Simulation summary

We ran PET-OMat-S (machine-learned potential) on marshite (CuI) and found that its bulk modulus K is 41 GPa. Measurements on it find a bulk modulus of 36.6 GPa (powder, high-pressure neutron diffraction).